Simulation summary

crystal  symmetry  system  experiment  functional  remark  result
CdO7Zn6  #160  -  -  r²SCAN  -  ΔE_f -1.54 eV per atom
BaHLiO  #129  -  -  r²SCAN+D4  -  volume 14.5 Å^3/atom
NiPt2V  #123  -  -  rev-vdW-DF2+SOC  -  density of electronic states g(E) within roughly 0.2 eV on either side of the Fermi level 1.017 states/eV per atom; maximum local spin moment 1.151 μ_B; largest orbital moment magnitude on any atom 0.027 μ_B
AlAuTiZn  #47  -  -  PET-OMat-S (machine-learned potential)  -  volume 15.9 Å^3/atom
AsIn3NP  #44  -  -  PBEsol  -  Voigt–Reuss–Hill shear modulus 30.36 GPa; Young's modulus (Voigt–Reuss–Hill average) 80.47 GPa; ν (Hill average) 0.325; Vickers hardness predicted by an empirical model 4.585 GPa; longitudinal sound speed in the polycrystalline material 4.525 km s⁻¹; transverse elastic wave velocity in the polycrystal 2.303 km s⁻¹
Ba2ScTaO6  Fm-3m  on the lattice of Ba2FeTaO6  unstrained Ba2ScTaO6 (Fm-3m): band gap 4.66 eV (powder, diffuse reflectance)  rev-vdW-DF2  -  computed direct gap E_g,dir 3.214 eV
CIn2Sc4  #139  -  -  SOGGA  -  volume 20.7 Å^3/atom
In2SnO5  Cmcm  -  -  PBEsol  -  volume 14.2 Å^3/atom
CdMnTe2  #25  -  -  MACE-MPA-0 (machine-learned potential)  not the ground state  ΔE_f -0.32 eV per atom
TiCuZnGe  Pmmm  -  -  MS-B86bl  -  density of electronic states g(E) within roughly 0.2 eV on either side of the Fermi level 0.348 states/eV per atom; average band velocity magnitude at E_F 5.589 10⁵ m/s
Ag4AlZn2  #65  -  -  LDA  doubtful  density of electronic states g(E) within roughly 0.2 eV on either side of the Fermi level 0.338 states/eV per atom
AlHf2Pt2Sb  #122  -  -  PET-OMAD-S (machine-learned potential)  -  lowest ω_opt(Γ) (< 0 if imaginary) 94.49 cm⁻¹; directionally averaged lattice thermal conductivity κ_L at 300 K 13.52 W/mK; κ_ph(300 K) perpendicular to the c axis 14.13 W/mK; c-axis lattice thermal conductivity at 300 K 12.29 W/mK; orientation-averaged phonon thermal conductivity at 300 K for isotopically pure material 13.63 W/mK